MgZnO2 (space group P3m1) / DFT (PBEsol) / volume 12 Å³ per atom
Y4O4SeTe (space group C2/m) / PBE+D3(BJ) / volume 18 Å³ per atom
Ge2BiSbTe5 (space group P1), P1 order with 44% unlike pairs / DFT (PBEsol) / volume 31 Å³ per atom
SrAl2ZrO6 (space group R32) / MACE-MPA-0 (machine-learned potential) / volume 11 Å³ per atom
Mo2SeTe3 (space group P3m1) / PBE+D3(BJ) / volume 23 Å³ per atom
Ga2NP (space group P3m1), -1% biaxial strain in the (0001) plane / DFT (PBEsol) / volume 15 Å³ per atom
Ta2MoVC4 (space group C2/m), +1% biaxial strain in the (001) plane / DFT (PBEsol) / volume 10 Å³ per atom
CaNi2P2 (space group I4/mmm) / DFT (PBE) / volume 14 Å³ per atom
cubic sodium magnesium fluoride / DFT (r2SCAN) / volume 12 Å³ per atom [lab value: NaMgF3 (Pnma): volume 11.20 Å³/atom (175 K, diffraction)]
AlB2-type hafnium diboride, -1.6% uniaxial strain along [0001] / MACE-MPA-0 (machine-learned potential) / volume 10 Å³ per atom [lab value: unstrained HfB2 (P6/mmm): volume 9.90 Å³/atom (diffraction)]
Cd2SeTe (space group P3m1) / MACE-MPA-0 (machine-learned potential) / volume 34 Å³ per atom
Mo3ReS8 (space group Pm), -0.8% biaxial strain in the (001) plane / PBE+D3(BJ) / volume 17 Å³ per atom
YAgGe (space group P-62m) / DFT (PBEsol) / volume 20 Å³ per atom
BaSrHf2O6 (space group P4/mmm) / DFT (PBEsol) / volume 14 Å³ per atom
Ag3AuIn4N4I4 (space group C2) / DFT (PBEsol) / volume 24 Å³ per atom
In2TeS (space group Ima2), +1.2% biaxial strain in the (001) plane / PET-MAD-S 1.6 (machine-learned potential) / volume 30 Å³ per atom